crystal; space group; system; method; ΔEf [eV/atom]; experiment
HfPtZn; Pnma; -; DFT-r2SCAN; -0.84; -
Th₂Se₅; Pbcn; -; DFT-r2SCAN; -1.78; -
FeHg₈Cu₈Ag₈Ge₇S₃₂; I4̄; -; DFT-r2SCAN; -0.33; -
Pr3Cu2Al3; Cmcm; -; DFT-r2SCAN; -0.37; -
LuN; Fm3̄m; -; DFT-r2SCAN; -2.04; formation enthalpy = -339 kJ/mol, or -1.76 eV/atom (rock salt)
FeB-type HfSi; Pnma; -; r2SCAN+rVV10; -0.88; formation enthalpy = -142.26 kJ/mol
Ag₅Mg₂Li₂; P1̄; -; DFT-r2SCAN; -0.15; -
BiGaCs; P4/nmm; -; r2SCAN+rVV10; -0.36; -
Hf5Si3N; P63/mcm; -; r2SCAN+rVV10; -1.14; -
Co₃Fe₂Ge; Cmmm; -; DFT-r2SCAN; -0.17; -
enargite-type Cu₃SbS₄; -; -; DFT-r2SCAN; -0.30; Cu3SbS4 (I-42m): formation enthalpy = -248 kJ/mol, or -0.321 eV/atom (powder, 298 K, EMF)
NbBa₁₆P₇O₂₄N₈; Cm; -; r2SCANh; -2.62; -
Ni₇CdBa₈F₃₂; P1; -; r2SCAN+U; -3.27; -
Zn₃Y; Pnma; -; DFT-r2SCAN; -0.41; formation enthalpy = -160 kJ/mol (give or take 0.02, extrapolated from higher temperatures, at 298 K, from the vapour pressure of zinc)
Ba2MgCu2; Immm; -; DFT-r2SCAN; 0.03; -
monoclinic ScSr₂SbO₆; -; -; DFT-r2SCAN; -2.96; -
Sc2SnO; P63/mmc; -; r2SCAN+rVV10; -1.89; -
Sn₂NiSr; Cmcm; -; r2SCAN+rVV10; -0.55; -
Er2Sn2O7; Fd-3m; -; r2SCAN+rVV10; -2.94; -
ZnNa₂SiO₄; Pc; -; DFT-HSE06; -2.23; -
Pb16Zn4Ti3GeNb8O48; Cm; -; DFT-r2SCAN; -2.15; -
Zr₆CrY₁₇O₃₆; P1; -; DFT-r2SCAN; -3.64; -
AgPdY; Cmcm; spin polarisation off; DFT-r2SCAN; -0.62; -
BiCo₁₃La₆; I4/mcm; -; DFT-r2SCAN; -0.15; -